Computed values

Task: estimate the r2SCAN meta-GGA result for Cu4AuGa2 [Immm].
Answer: C11 132 GPa, C12 112 GPa, C13 116 GPa, C22 226 GPa, C23 91.7 GPa and C33 214 GPa

Q: What does r²SCAN+rVV10 give for Tl2MnTe2 [Ibam]?
A: The electron band mass is 0.71 m_0.

Q: What does r2SCAN meta-GGA give for Ca8AgGa2 [C2/m]?
A: The real part of the dielectric function at 633 nm is -5.1 and the optical dielectric constant (imaginary part, 633 nm) is 11.

Q: What does r2SCAN meta-GGA give for YMg2Pd5 [I4/mmm]?
A: The ρλ along the worst axis is 18.0 ×10⁻¹⁶ Ω m².

Task: estimate the r2SCAN meta-GGA result for La4IrPtAg2 [P2/m].
Answer: E_f -0.64 eV atom⁻¹

Q: What does r²SCAN+rVV10 give for Bi2SeS2 [R-3m]?
A: The shear modulus of elasticity is 20.7 GPa, the E-modulus is 51.9 GPa, the lateral contraction ratio ν is 0.25, the density ρ is 6.86 g/cm^3, the bulk modulus is 30.7 GPa and the universal anisotropy is 1.7.

Task: estimate the r2SCAN meta-GGA result for Ba5Sr5Mg2 [C2/m].
Answer: ⟨q_Bader⟩(Ba) 0.46 e, ⟨q_Bader⟩(Sr) 0.25 e and ⟨q_Bader⟩(Mg) -1.77 e

Task: estimate the r2SCAN meta-GGA result for Au4SiBi [Cmcm].
Answer: D(EF) 0.30 per eV per atom

Task: estimate the r2SCAN meta-GGA result for CaLaPd4Ge2 [P-6m2].
Answer: R(450 nm) 34 %, R(550 nm) 36 %, R(633 nm) 50 % and R(650 nm) 54 %

Q: What does r2SCAN meta-GGA give for Sc8Zr [Fmm2]?
A: The normalized volume derivative of the magnetic moment, (V/M)(dM/dV) is 0.08 and the bulk modulus is 57.9 GPa.

Task: estimate the r2SCAN meta-GGA result for Sc2Rh5Si [Pbam].
Answer: per-atom electron population of the occupied Sc(3d) states 1.8, Sc 3d-band center vs. EF (occupied states) -2.60 eV, per-atom electron population of the occupied Rh(4d) states 8.4, Rh 4d-band center vs. EF (occupied states) -2.51 eV, per-atom electron population of the occupied Si(3p) states 2.8 and Si 3p-band center vs. EF (occupied states) -4.05 eV

Task: estimate the r2SCAN meta-GGA result for Sc3Ru3AlGe2 [P-62m].
Answer: ħω_p (intraband, unscreened) 3.02 eV, lowest bare plasma energy over all polarisations 1.16 eV, lowest plasmon excitation energy 19.20 eV, percentage of solar radiation absorbed by an opaque slab 47 %, visible light transmission (VLT) through a 10 nm film 24 % and bandwidth of hyperbolic dispersion 0.28 eV

In experiments on CdVO3 (Pnma), the volume is 13.39 Å³/atom (diffraction).
Task: estimate the r²SCAN+U result for CdVO3 [Pnma].
Answer: average volume per atom 13.4 Å3/atom

Task: estimate the r2SCAN meta-GGA result for Chevrel-phase PrMo6Se8.
Answer: electric field gradient (EFG) Vzz at molybdenum nuclei -3.39 ×10²¹ V/m², ηQ(Mo) 0.57, magnitude of e²qQ/h at the Mo site 1.80 MHz and frequency of the uppermost Mo NQR line 0.512 MHz

Task: estimate the r²SCAN+rVV10 result for Sr2As [Fm-3m].
Answer: average volume per atom 33.7 Å3/atom

Task: estimate the r2SCAN meta-GGA result for Y6P2NS3 [C2/m].
Answer: R(450 nm) 21 %, R(550 nm) 8 %, R(633 nm) 21 % and R(650 nm) 30 %

Q: What does r2SCAN meta-GGA give for MgGa3Sn [Pmmn]?
A: The plasma frequency is 6.90 eV, the √⟨v_F²⟩ is 10.2 ×10⁵ m/s, the ρ·λ is 11.2 ×10⁻¹⁶ Ω m², the smallest principal plasma frequency is 6.66 eV, the largest principal plasma frequency is 7.04 eV and the ρ × λ (best axis) is 10.5 ×10⁻¹⁶ Ω m².

Task: estimate the HSE06 hybrid DFT result for InSb3Te6 [P2_1/m].
Answer: calculated minimum direct band gap 0.66 eV, calculated band gap in the presence of spin-orbit coupling 0.32 eV and calculated lowest direct energy gap with spin–orbit effects 0.54 eV

Task: estimate the r2SCAN meta-GGA result for L12 FePt3 [Pm-3m].
Answer: D(EF) 0.73 per eV per atom

Task: estimate the r2SCAN meta-GGA result for Ca3Pd7Ge4 [C2/m].
Answer: Pd–Ge nearest-neighbor distance 2.49 angstrom, Ca–Ge nearest-neighbor distance 2.99 angstrom and Ca–Pd nearest-neighbor distance 2.99 angstrom

Task: estimate the r2SCAN meta-GGA result for Ca4Pd [Ibam].
Answer: ρλ along the worst axis 29.5 ×10⁻¹⁶ Ω m²

Task: estimate the r²SCAN+rVV10 result for K2FeSe2 [Ibam].
Answer: per-atom electron population of the occupied K(3p) states 6.0, occupied K 3p band center relative to the valence band maximum -14.42 eV, per-atom electron population of the occupied Fe(3d) states 6.4, occupied Fe 3d band center relative to the valence band maximum -2.95 eV, per-atom electron population of the occupied Se(4p) states 5.2 and occupied Se 4p band center relative to the valence band maximum -2.60 eV

Task: estimate the r2SCAN meta-GGA result for HfWMn [Imma].
Answer: largest spin magnetic moment in an atom-centered sphere 2.25 Bohr magnetons and energy difference E_non-AM − EAM between the most stable non-altermagnetic and altermagnetic orders -223 meV per magnetic atom

Task: estimate the r2SCAN meta-GGA result for Li2RaMg(PO4)2 [P-3].
Answer: electron DOS mass mde 0.47 m_0, conduction band effective density of states Nc at 300 K 8e+18 per cm³, energy separation to the next conduction band 1.80 eV, hole eff. mass 3.7 m_0, hole density-of-states effective mass 5.9 m_0 and effective density of states in the valence band at 300 K 3.6e+20 per cm³